DFT results

With optB88-vdW, we obtain for PbTa5C3Ge3 (P3m1) (remark: doubtful: it includes the strain energy of another functional's geometry) a formation energy of 0.13 eV/atom.

Calculations on Y<sub>2</sub>Ga<sub>2</sub>Ge<sub>2</sub>N (I4/mmm) with PET-OMAD-S (machine-learned potential) yield a bulk modulus of 86 GPa.

Calculations on MgNb<sub>5</sub>O<sub>12</sub> (C2) with r2SCAN+D3(BJ)-ATM yield a density of states within about 0.4 eV of the Fermi level of 0.271 states/eV per atom.

Calculations on Be<sub>4</sub>HgTe<sub>5</sub> (I-4m2) with r²SCAN yield a volume of 25.0 Å³/atom.

With r²SCAN, we obtain for BaSrSn2H12 (R-3m) (remark: doubtful: it includes the strain energy of another functional's geometry) a formation energy of -0.07 eV/atom.

Calculations on PdCoNi<sub>6</sub> (Pmm2) with GGA-PBEsol yield a density of states within about 0.2 eV of the Fermi level of 1.587 states/eV per atom, a spin polarisation near the Fermi level of -78.24 % and a largest spin moment on one atom of 1.813 μB.

Calculations on Mn<sub>2</sub>FeZn<sub>3</sub> (P4/mmm) with SevenNet-l3i5 (machine-learned potential) (remark: not the ground state) yield a volume of 13.4 Å³/atom.

As measured, Cu3VSe4 (P-43m) has a = 5.569 Å (powder). Calculations on Cu3VSe4 (P-43m) (started as P-43m) with r²SCAN yield a density of 5.313 g/cm³, a mean distance to the nearest neighbour of 2.366 Å, a lattice constant a of 5.585 Å and a shortest distance from Cu to another atom of 2.396 Å.

With HSE, we obtain for Li<sub>2</sub>HSbS<sub>4</sub> (P1) a calculated smallest direct gap of 3.151 eV.

With r²SCAN, we obtain for Sn<sub>4</sub>Si<sub>3</sub> (R3m) (-1% biaxial strain in the (0001) plane) a volume of 27.9 Å³/atom.

Calculations on C<sub>7</sub>H<sub>8</sub>O<sub>2</sub>Te (P-1) (at 1 GPa) with rVV10 yield a lowest optical phonon at the zone centre (negative if imaginary) of 35.11 cm⁻¹.

With HSE, we obtain for ZrSn<sub>3</sub>S<sub>7</sub>Te (P3m1) a density of states within about 0.4 eV of the Fermi level of 0.114 states/eV per atom.

With PET-OMAD-S (machine-learned potential), we obtain for CaLaCuAsP (Cm) a lowest optical phonon at the zone centre (negative if imaginary) of 55.69 cm⁻¹.

With MACE-MPA-0 (machine-learned potential), we obtain for Hf5Zn3 (P4/mmm) a volume of 19.3 Å³/atom.

Calculations on ordered CuTlSi<sub>0.5</sub>Ge<sub>0.5</sub>Se<sub>4</sub> (C2) (on the lattice of Cu2In2SiGeSe8) with GGA-PBEsol yield a hole mass (harmonic mean over directions) of 0.141 m_e.

Calculations on FeSbO4 (I41md) (+1.2% biaxial strain in the (001) plane) with HSE03 yield a calculated smallest direct gap of 2.770 eV.

Calculations on NiAgF<sub>4</sub> (Cmmm) with PBEsol+SOC yield a density of states within about 0.2 eV of the Fermi level of 0.404 states/eV per atom, a largest spin moment on one atom of 1.035 μB and a largest orbital moment on one atom, in size of 0.117 μB.

With rev-vdW-DF2, we obtain for TaV3O8 (R-3) a calculated band gap of 0.00 eV.

With optPBE-vdW, we obtain for Au2In (Pnma) (on the lattice of Pd2In) a density of states within about 0.4 eV of the Fermi level of 0.270 states/eV per atom.

Calculations on MnFeSi (Cm) with r²SCAN yield a largest spin moment on one atom of 2.470 μB.

With GGA-PBEsol, we obtain for Mg<sub>6</sub>TiO<sub>8</sub> (Fm-3m) (+1% uniaxial strain along [001]) (remark: doubtful) an electron effective mass of 2.77 m_e.

Calculations on Al<sub>5</sub>InNP<sub>3</sub>As<sub>2</sub> (Pm) with PBEsol+D3(BJ) yield a formation energy of -0.40 eV/atom.

With SevenNet-l3i5 (machine-learned potential), we obtain for Pt2AuCu2Pd3 (C2/m) (+2.4% uniaxial strain along [010]) an energy relative to the unstrained cell of 1.857 meV/atom and a uniaxial stress, positive in tension of 1.715 GPa.

With PBE0, we obtain for RbNa5As2 (Immm) (+1% biaxial strain in the (010) plane, other dimensions held) a calculated smallest direct gap of 0.918 eV.

With r²SCAN, we obtain for CaLa<sub>2</sub>O<sub>4</sub> (Fd-3m) a bulk modulus of 97 GPa.

Calculations on C<sub>4</sub>Cl<sub>6</sub> (C2/m) (at 1.5 GPa) with HSE06+D3 yield a volume of 21.5 Å³/atom.

Calculations on CdSiS (P3m1) with rev-vdW-DF2 yield a lowest optical phonon at the zone centre (negative if imaginary) of 18.75 cm⁻¹.

Calculations on ZnCuAg<sub>3</sub> (Cm) with r²SCAN yield a density of 9.714 g/cm³, a mean distance to the nearest neighbour of 2.697 Å, a lattice constant a of 8.643 Å, a lattice constant b of 12.02 Å, a lattice constant c of 6.042 Å and a β of the conventional cell of 132.3 °.

With r2SCAN+D3(BJ), we obtain for C34H22S4 (C2/m) a hole mass (harmonic mean over directions) of 1.315 m_e.

With SevenNet-0 (machine-learned potential), we obtain for K<sub>2</sub>TiFCl<sub>4</sub> (P4/mmm) an elastic constant C44 of 7.52 GPa, a Poisson's ratio (Hill average) of 0.279, a longitudinal speed of sound in a polycrystal of 3.711 km/s, a transverse speed of sound in a polycrystal of 2.054 km/s and an elastic Debye temperature of 225.6 K.

With GGA-PBEsol, we obtain for NpCo2Ge2 (I4/mmm) a formation energy of -0.25 eV/atom.

Calculations on SrPb<sub>2</sub>Te<sub>3</sub> (P-3m1) with HSE yield a calculated band gap of 1.72 eV.